Simulation summary

We ran PET-OMAD-S (machine-learned potential) on AlIn [P4/mmm] and found that its volume per atom is 21.1 Å³/atom.

When trigonal CsF6RbSn [P3m1, No. 156] (-1% (10-10) biaxial strain) is calculated with PBEsol, the volume per atom is 17.8 Å³/atom.

We ran r2SCAN on hexagonal C2PbTi4Zn [P-6m2, No. 187] and found that its volume per atom is 14.7 Å³/atom.

We ran MACE-MPA-0 (machine-learned potential) on tetragonal KLaNb2O6 [P4/mmm, No. 123] and found that its volume per atom is 13.5 Å³/atom.

We ran LDA on C15 Zn2Zr and found that its volume per atom is 15.5 Å³/atom. In experiments on it, the volume is 16.86 Å³/atom (diffraction).

We ran PBEsol on Hf3GeSi2N8 [Pm] and found that its volume per atom is 13.2 Å³/atom.

We ran PET-OMAD-S+D3(BJ) (machine-learned potential) on rhombohedral LaGaO3 [R-3c] (+1.2% biaxial strain in the (0001) plane) and found that its volume per atom is 11.9 Å³/atom. In experiments on unstrained LaGaO3 (R-3c), the volume is 11.91 Å³/atom (diffraction).

When monoclinic O6Si2Sn [C2, No. 5] is calculated with rigid-ion Morse (force field), the volume per atom is 14.8 Å³/atom.

We ran rev-vdW-DF2 on hexagonal ReTaTe4 [P-6m2, No. 187] and found that its volume per atom is 26.1 Å³/atom.

When rhombohedral C5MoTi4 [R-3m, No. 166] is calculated with GFN1-xTB (tight binding), the volume per atom is 9.9 Å³/atom.

When HfTi3Si4 [Pm] (+1% biaxial strain in the (001) plane) is calculated with PBEsol, the volume per atom is 15.3 Å³/atom.

When cubic iron monoaluminide [Pm-3m, No. 221] (-1% strain applied along the [001] axis) is calculated with RPBE, the volume per atom is 12.2 Å³/atom. Measurements on unstrained FeAl (Pm-3m) find a volume of 12.32 Å³/atom (diffraction).

When tetragonal Ba2O6SnTi [P4/mmm, No. 123] is calculated with LDA, the volume per atom is 13.1 Å³/atom.

When rhombohedral GePt2SiTi2 [R3m, No. 160] is calculated with PET-MAD-S 1.6+D3(BJ) (machine-learned potential), the volume per atom is 16.9 Å³/atom.

We ran PET-OMAD-S (machine-learned potential) on cubic Co2Hf [Fd-3m, No. 227] (P = 3 GPa) and found that its volume per atom is 12.7 Å³/atom. Measurements on Co2Hf (Fd-3m) at ambient pressure find a volume of 13.68 Å³/atom (diffraction).

We ran optB88-vdW on delafossite cuprous aluminate [R-3m, No. 166] and found that its volume per atom is 10.2 Å³/atom. When it is measured, the volume is 10.04 Å³/atom (diffraction).